Computed values

Formula  Symmetry  Case  experiment  Functional  Result
Sn6Ni2Co  I4/mmm  -  -  DFT (PBE)  single-crystal elastic constant C33 135.1 GPa; single-crystal elastic constant C44 26.98 GPa; ν_H 0.320; longitudinal sound velocity v_l (polycrystalline) 3.961 km s⁻¹; isotropic aggregate V_S 2.039 km s⁻¹; Debye temperature from elastic constants 246.0 K
RbAlO2  Fd-3m  -  volume 15.47 Å³/atom (diffraction)  DFT (PBE)  cell volume per atom 16.7 Å^3/atom
ordered Hf0.6Ti0.4O2  I4/mmm  -  -  rSCAN  formation enthalpy -3.53 eV atom⁻¹
ZrBr4  P2/c  -3% biaxial strain parallel to (001)  unstrained ZrBr4 (Pa-3): density 3.98 g/cm³  r2SCAN+D3(BJ)  unit-cell parameter a 6.502 Å; lattice parameter b 7.569 Å; c 6.594 Å; mass per unit volume 4.348 g/cc; average nearest-neighbor distance ⟨d_NN⟩ 2.548 Å; d_min(Br–first shell) 2.477 Å
TaHfN  P4/nmm  -  -  MACE-MPA-0 (machine-learned potential)  Hill shear modulus 62.19 GPa; Young's modulus E in the Hill approximation 168.6 GPa; single-crystal elastic constant C11 294.6 GPa; single-crystal elastic constant C12 178.8 GPa; single-crystal elastic constant C13 148.2 GPa; single-crystal elastic constant C33 237.2 GPa
4H-ZnS  P63mc  -  a = 3.82, c = 12.48 Å (4H); ZnS (hexagonal, P63mc): density 3980 kg/m³ (298 K)  DFT (PBE)  unit-cell parameter a 3.847 Å; c 12.59 Å; mass per unit volume 4.011 g/cc; average nearest-neighbor distance ⟨d_NN⟩ 2.357 Å
Hf3SrBa2O9  Cmmm  pressure: 5 GPa  -  vdW-DF-cx  cell volume per atom 13.9 Å^3/atom
Al2PSb  R3m  -0.8% biaxial strain in the (0001) plane  -  PET-MAD-S 1.6 (machine-learned potential)  strain energy 1.346 meV atom⁻¹; mean biaxial stress (tension positive) -1.082 GPa